Computed values

* Mg3SnSi2N6 (P31m), +1% biaxial strain in the (11-20) plane: GGA-PBE lattice constant c 5.424 Å, density 3.778 g/cm³, mean distance to the nearest neighbour 1.859 Å, shortest distance from Sn to its first shell of neighbours 2.010 Å, longest distance from Sn to its first shell of neighbours 2.260 Å, strain normal to the (11-20) plane -0.622 %
* defect chalcopyrite HgGa2Se4 (I-4), -2% biaxial strain in the (110) plane: r²SCAN lattice constant c 10.63 Å, density 6.104 g/cm³, mean distance to the nearest neighbour 2.446 Å, shortest distance from Ga to its first shell of neighbours 2.405 Å, longest distance from Ga to its first shell of neighbours 2.420 Å, strain normal to the (110) plane 1.454 %; vs lab value: unstrained HgGa2Se4 (defect chalcopyrite, I-4): a = 5.715, c = 10.78 Å (298 K), density = 6.18 g/cm³
* rhombohedral CdHfO3 (cadmium hafnate) (No. 161): GGA-PBEsol (remark: doubtful) lattice constant c 14.38 Å
* tetragonal Fe9Co5Ni2 (No. 123), -1.2% strain applied along the [100] axis: GGA-PBEsol lattice constant c 5.673 Å, density 8.637 g/cm³, mean distance to the nearest neighbour 2.422 Å, shortest distance from Fe to its first shell of neighbours 2.417 Å, longest distance from Fe to its first shell of neighbours 2.435 Å, mean transverse strain 0.488 %
* rhombohedral Cd5S4Se (No. 160), -0.8% biaxial strain parallel to (10-10): GGA-PBEsol lattice constant c 50.58 Å, density 5.053 g/cm³, mean distance to the nearest neighbour 2.528 Å, shortest distance from Se to its first shell of neighbours 2.596 Å, longest distance from Se to its first shell of neighbours 2.624 Å, strain normal to the (10-10) plane 0.901 %
* monoclinic tungsten(VI) oxide (No. 14), +0.8% strain applied along the [001] axis: GGA-PBE lattice constant c 7.932 Å; vs lab value: WO3 (monoclinic, P21/c): a = 7.297, b = 7.528, c = 7.68 Å (powder, P21/n setting, XRD Rietveld refinement, on the paper's own axes)
* trigonal MgZn3O4 (No. 156), -0.5% biaxial strain parallel to (10-10): GGA-PBEsol lattice constant c 20.64 Å, density 5.000 g/cm³, mean distance to the nearest neighbour 1.970 Å, shortest distance from O to its first shell of neighbours 1.957 Å, longest distance from O to its first shell of neighbours 1.985 Å, strain normal to the (10-10) plane 0.549 %
* BaCuGaP2 (I-4m2), -1% uniaxial strain along [100]: GGA-PBEsol lattice constant c 13.05 Å, density 5.628 g/cm³, mean distance to the nearest neighbour 2.590 Å, shortest distance from Ga to its first shell of neighbours 2.417 Å, longest distance from Ga to its first shell of neighbours 2.429 Å
* HfZrNbN3 (P3m1), +3.6% biaxial strain in the (10-10) plane: GGA-PBE lattice constant c 16.17 Å, density 9.296 g/cm³, mean distance to the nearest neighbour 2.245 Å, shortest distance from N to its first shell of neighbours 2.206 Å, longest distance from N to its first shell of neighbours 2.379 Å, strain normal to the (10-10) plane -2.853 %
* tetragonal NiCuAl2 (No. 123), +1% biaxial strain parallel to (100): GGA-PBEsol lattice constant c 5.946 Å, density 5.920 g/cm³, mean distance to the nearest neighbour 2.504 Å, shortest distance from Cu to its first shell of neighbours 2.565 Å, longest distance from Cu to its first shell of neighbours 2.973 Å, strain normal to the (100) plane -1.092 %
* Ni4AuCuSn2 (R-3m), -1.5% uniaxial strain along [11-20]: LDA lattice constant c 20.78 Å, density 11.54 g/cm³, mean distance to the nearest neighbour 2.511 Å, shortest distance from Au to its first shell of neighbours 2.607 Å, longest distance from Au to its first shell of neighbours 3.066 Å, mean transverse strain 0.779 %
* hexagonal Pd2Si (palladium silicide) (No. 194), external pressure of 20 GPa: r²SCAN (remark: doubtful) lattice constant c 5.354 Å
* trigonal TiMoCN (No. 156), -3.6% biaxial strain parallel to (10-10): GGA-PBEsol lattice constant c 10.58 Å, density 7.398 g/cm³, mean distance to the nearest neighbour 2.100 Å, shortest distance from N to its first shell of neighbours 2.112 Å, longest distance from N to its first shell of neighbours 2.182 Å, strain normal to the (10-10) plane 2.319 %
* hexagonal B4N3Sb (No. 187): PBE+D3(BJ) (remark: doubtful) lattice constant c 13.11 Å
* trigonal Ga6Al2TeSe7 (No. 156), +1% biaxial strain parallel to (10-10): r2SCAN+D3(BJ) lattice constant c 32.80 Å, density 4.655 g/cm³, mean distance to the nearest neighbour 2.463 Å, shortest distance from Al to its first shell of neighbours 2.450 Å, longest distance from Al to its first shell of neighbours 2.485 Å, strain normal to the (10-10) plane -0.343 %
* tetragonal Be3B2O6 (No. 136), -1% strain applied along the [100] axis: GGA-PBEsol lattice constant c 8.087 Å, density 3.171 g/cm³, mean distance to the nearest neighbour 1.536 Å, shortest distance from O to its first shell of neighbours 1.456 Å, longest distance from O to its first shell of neighbours 1.471 Å, mean transverse strain 0.343 %
* hexagonal Zr3O (No. 182), +1.5% biaxial strain parallel to (10-10): GGA-PBEsol lattice constant c 5.236 Å, density 6.792 g/cm³, mean distance to the nearest neighbour 2.251 Å, shortest distance from Zr to its first shell of neighbours 2.250 Å, longest distance from Zr to its first shell of neighbours 2.284 Å, strain normal to the (10-10) plane -1.397 %; vs lab value: Zr3O (P6322): a = 5.617, c = 5.185 Å (powder, doped, neutron diffraction)
* rhombohedral Ni3ISn2N (No. 160), -0.5% strain applied along the [1-100] axis: GGA-PBEsol lattice constant c 12.36 Å, density 7.736 g/cm³, mean distance to the nearest neighbour 2.097 Å, shortest distance from Sn to its first shell of neighbours 2.258 Å, longest distance from Sn to its first shell of neighbours 2.720 Å, mean transverse strain 0.172 %
* hexagonal delafossite ScCuO2, +1.2% biaxial strain parallel to (10-10): GGA-PBEsol lattice constant c 11.42 Å, density 4.590 g/cm³, mean distance to the nearest neighbour 1.897 Å, shortest distance from O to its first shell of neighbours 1.828 Å, longest distance from O to its first shell of neighbours 1.828 Å, strain normal to the (10-10) plane -0.977 %; vs lab value: unstrained ScCuO2 (P63/mmc): a = 3.223, c = 11.413 Å
* trigonal Co7Ge2Si2 (No. 156), +2% biaxial strain parallel to (10-10): LDA lattice constant c 9.831 Å, density 8.175 g/cm³, mean distance to the nearest neighbour 2.258 Å, shortest distance from Si to its first shell of neighbours 2.200 Å, longest distance from Si to its first shell of neighbours 2.628 Å, strain normal to the (10-10) plane -1.775 %
* KBrF4 (I4/mcm): r²SCAN (remark: doubtful) lattice constant c 11.06 Å; vs lab value: a = 6.174, c = 11.103 Å (KBrF4 type)
* rhombohedral Ge3Si3N8 (No. 146), -2.4% biaxial strain parallel to (10-10): GGA-PBEsol lattice constant c 5.620 Å, density 4.855 g/cm³, mean distance to the nearest neighbour 1.751 Å, shortest distance from Si to its first shell of neighbours 1.716 Å, longest distance from Si to its first shell of neighbours 1.784 Å, strain normal to the (10-10) plane 1.771 %
* delta-TiCu, +1.2% strain applied along the [100] axis: GGA-PBEsol lattice constant c 3.802 Å, density 6.772 g/cm³, mean distance to the nearest neighbour 2.642 Å, shortest distance from Ti to its first shell of neighbours 2.642 Å, longest distance from Ti to its first shell of neighbours 2.720 Å, mean transverse strain -0.658 %; vs lab value: unstrained TiCu (amorphous): density = 6.25 g/cm³; unstrained TiCu (P4/mmm): a = 3.14, c = 2.856 Å (diffraction)
* tetragonal HfCoNiSi2 (No. 119), -1.5% biaxial strain parallel to (100): GGA-PBEsol lattice constant c 9.485 Å, density 9.072 g/cm³, mean distance to the nearest neighbour 2.339 Å, shortest distance from Co to its first shell of neighbours 2.213 Å, longest distance from Co to its first shell of neighbours 2.227 Å, strain normal to the (100) plane 1.515 %